First-principles data

In experiments on unstrained TiO2 (anatase, I41/amd), the smallest direct gap is 3.5 eV. With GW (G0W0 from PBE), we obtain for anatase (TiO2) (+2% biaxial strain in the (001) plane, other dimensions held) a theoretical smallest direct gap of 3.748 eV. Calculations on tetragonal TiZrBa2O6 (space group P4/mmm) (+3% uniaxial strain along [110]) with revTPSS (remark: doubtful) yield a mean electron effective mass of 0.70 m_e. With DFT-LDA, we obtain for CdZn5O6 (space group P3m1) (remark: doubtful: the gap is so narrow that the bands may be inverted) a mean electron effective mass of 0.08 m_e. In experiments on GaSe (P63mc), the band gap is 2.3 eV (film, 3 layers, 77 K, scanning tunnelling spectroscopy). Calculations on delta-GaSe (space group P63mc) with HSE06@PBE yield a theoretical smallest direct gap of 1.547 eV.